DFT results

Task: estimate the mBJ result for BaMg3Ge8O20 (space group Pm).
Answer: E_onset (α = 10 μm⁻¹) 5.984 eV, spectral reflectance at 589 nm 7.671 %, real refractive index (589 nm) 1.766, imaginary refractive index (589 nm) 0.000, real refractive index (193 nm) 2.034 and imaginary refractive index (193 nm) 0.215

Q: What does PET-MAD-S 1.6 (machine-learned potential) give for Fr3RbNa2BiAs (space group P3m1)?
A: The K0 is 11 GPa.

Q: What does DFT-PBEsol give for rhombohedral BiAgSe2 (space group R-3m, rhombohedral)?
A: The volume per atom is 24 Å³ per atom.
Experiment gives it a volume of 24.77 Å³/atom (diffraction).

Q: What does DFT-HSE06 give for Ruddlesden-Popper Zn2K3F7?
A: The theoretical smallest direct gap is 7.806 eV and the optical transition energy (median) is 17.81 eV.

Q: What does HISS+SOC give for WTiRb2N4 (space group I-4, tetragonal)?
A: The theoretical smallest direct gap is 3.341 eV and the directional harmonic mean hole mass ⟨1/mh*⟩⁻¹ is 0.667 mₑ.

Task: estimate the MACE-MPA-0 (machine-learned potential) result for Ni3Ta4 (space group P6/mmm, hexagonal).
Answer: polycrystalline shear modulus in the Voigt-Reuss-Hill approximation 88.29 GPa, isotropic Young's modulus in the Voigt–Reuss–Hill (VRH) scheme 232.9 GPa, second-order elastic constant C11 341.8 GPa, second-order elastic constant C12 158.1 GPa, second-order elastic constant C13 136.5 GPa and second-order elastic constant C33 381.4 GPa

Task: estimate the GLLB-SC result for ZrAl4GeS10 (space group Amm2, orthorhombic) (ε_biax = +0.5% in the (100) plane) (remark: doubtful).
Answer: electron effective mass m* 1.06 mₑ

Task: estimate the r2SCAN+D3(BJ) result for C4Br2F6Te (space group C2/c, monoclinic) (at 6 gigapascals).
Answer: directional harmonic mean hole mass ⟨1/mh*⟩⁻¹ 1.483 mₑ